{"formula": "ordered Hf0.75Ti0.25Se1.25Te0.75", "sg": "P3m1, #156", "xc": "DFT (LDA)", "electronic DOS in a window of about ±0.4 eV centered on the Fermi energy [states/eV per atom]": 0.321}
{"formula": "Pt4Si3Ge5", "sg": "P-43m", "xc": "TPSS", "electronic DOS in a window of about ±0.4 eV centered on the Fermi energy [states/eV per atom]": 0.376}
{"formula": "Ta6Ag3Au", "sg": "Amm2", "xc": "DFT (r2SCAN)", "electronic DOS in a window of about ±0.4 eV centered on the Fermi energy [states/eV per atom]": 0.559, "Γ-point frequency of the computational cell's topmost phonon branch [cm^-1]": 184.1, "E_mix (ref. Ta3Au2 and Ta3Ag2, both I4/mmm) [meV atom⁻¹]": -6.721}
{"formula": "ScSiV", "sg": "P4/nmm, #129", "xc": "optB88-vdW", "electronic DOS in a window of about ±0.4 eV centered on the Fermi energy [states/eV per atom]": 0.833, "spin polarization near the Fermi level [%]": 1.16, "highest spin magnetic moment among all atomic sites [Bohr magnetons]": 0.202}
{"formula": "AsPtSr", "sg": "Fdd2, #43", "xc": "mBEEF", "electronic DOS in a window of about ±0.4 eV centered on the Fermi energy [states/eV per atom]": 0.412}
{"formula": "BiTi2V", "sg": "P4/mmm, #123", "xc": "DFT-PBEsol", "electronic DOS in a window of about ±0.4 eV centered on the Fermi energy [states/eV per atom]": 0.934}
{"formula": "hcp elemental silver", "xc": "PBEsol+SOC", "electronic DOS in a window of about ±0.4 eV centered on the Fermi energy [states/eV per atom]": 0.296}
{"formula": "AlInSc3Zn", "sg": "I4/mmm, #139", "xc": "r2SCAN+D3(BJ)+SOC", "electronic DOS in a window of about ±0.4 eV centered on the Fermi energy [states/eV per atom]": 0.559, "E_mix (ref. Sc3ZnAl2 and Sc3ZnIn2, both P4/mmm) [meV atom⁻¹]": 14.76}
{"formula": "V2Te", "sg": "P4/nmm", "xc": "HSEsol", "electronic DOS in a window of about ±0.4 eV centered on the Fermi energy [states/eV per atom]": 0.561}
{"formula": "PdTa5", "sg": "Cmmm, #65", "xc": "hybrid DFT (HSE06)", "electronic DOS in a window of about ±0.4 eV centered on the Fermi energy [states/eV per atom]": 0.681}
{"formula": "ordered Ti4Zn0.5Cd0.5", "sg": "Cmmm, #65", "xc": "LDA (VWN)", "electronic DOS in a window of about ±0.4 eV centered on the Fermi energy [states/eV per atom]": 1.289}
{"formula": "Ca3N6W2", "sg": "I4/mmm, #139", "xc": "AM05", "electronic DOS in a window of about ±0.4 eV centered on the Fermi energy [states/eV per atom]": 0.094}
{"formula": "Y6Cd2AlIn3", "sg": "I4mm", "xc": "r2SCAN+SOC", "electronic DOS in a window of about ±0.4 eV centered on the Fermi energy [states/eV per atom]": 0.579}
{"formula": "CuGa3In2O6", "sg": "C2/m, #12", "case": "(001) biaxial strain, ε = +1.5%", "xc": "DFT (r2SCAN)", "electronic DOS in a window of about ±0.4 eV centered on the Fermi energy [states/eV per atom]": 0.203, "energy difference ΔE with respect to the unstrained lattice [meV atom⁻¹]": 5.179, "average in-plane stress (tensile positive) [GPa]": 4.458}
{"formula": "I2PdTe", "sg": "P2_1/m, #11", "xc": "DFT-PBEsol", "electronic DOS in a window of about ±0.4 eV centered on the Fermi energy [states/eV per atom]": 0.232}
{"formula": "CdPbSb2", "sg": "I-42d, #122", "xc": "DFT (r2SCAN)", "electronic DOS in a window of about ±0.4 eV centered on the Fermi energy [states/eV per atom]": 0.146, "Γ-point frequency of the computational cell's topmost phonon branch [cm^-1]": 157.7}
{"formula": "CuSeO3", "sg": "P21/m", "case": "on the lattice of AgSeO3", "xc": "DFT-PBEsol", "electronic DOS in a window of about ±0.4 eV centered on the Fermi energy [states/eV per atom]": 0.450, "spin polarization near the Fermi level [%]": -26.68, "highest spin magnetic moment among all atomic sites [Bohr magnetons]": 0.379, "experimental value": "unstrained CuSeO3 (monoclinic, P21/c): ordered moment 0.46 μB (for Cu, 1.5 K, neutron diffraction)"}
{"formula": "ordered CaLaAl0.5Ga1.5Si2", "sg": "Cm, #8", "xc": "DFT (r2SCAN)", "electronic DOS in a window of about ±0.4 eV centered on the Fermi energy [states/eV per atom]": 0.388, "Γ-point frequency of the computational cell's topmost phonon branch [cm^-1]": 464.4, "E_mix (ref. CaLaAl2Si2 and CaLaGa2Si2, both P-3m1) [meV atom⁻¹]": 1.032}
{"formula": "GeMn2", "sg": "I4/mmm, #139", "xc": "DFT-PBEsol", "electronic DOS in a window of about ±0.4 eV centered on the Fermi energy [states/eV per atom]": 0.988, "spin polarization near the Fermi level [%]": 18.42, "highest spin magnetic moment among all atomic sites [Bohr magnetons]": 2.334}
{"formula": "Hf2TaZr3N6", "sg": "R32", "xc": "r2SCAN-L", "electronic DOS in a window of about ±0.4 eV centered on the Fermi energy [states/eV per atom]": 0.308}
{"formula": "MgNbPt2", "sg": "Cmmm, #65", "xc": "DFT (LDA)", "electronic DOS in a window of about ±0.4 eV centered on the Fermi energy [states/eV per atom]": 0.405}
{"formula": "Sn7Ge4Si", "sg": "P3m1", "case": "+2.4% biaxial strain in the (0001) plane, other dimensions held", "xc": "v2-sregTM", "electronic DOS in a window of about ±0.4 eV centered on the Fermi energy [states/eV per atom]": 0.113}
{"formula": "BiLu3O6Sb2", "sg": "C2/m, #12", "xc": "DFT-PBEsol", "remark": "doubtful: the k-mesh, or the interpolation on it, may be too coarse", "electronic DOS in a window of about ±0.4 eV centered on the Fermi energy [states/eV per atom]": 0.184, "E_mix (ref. LuBiO2 and LuSbO2, both R-3m) [meV atom⁻¹]": -0.978}
{"formula": "ordered ZrS0.4Se1.2Te0.4", "sg": "P3m1, #156", "xc": "optB88-vdW", "electronic DOS in a window of about ±0.4 eV centered on the Fermi energy [states/eV per atom]": 0.257}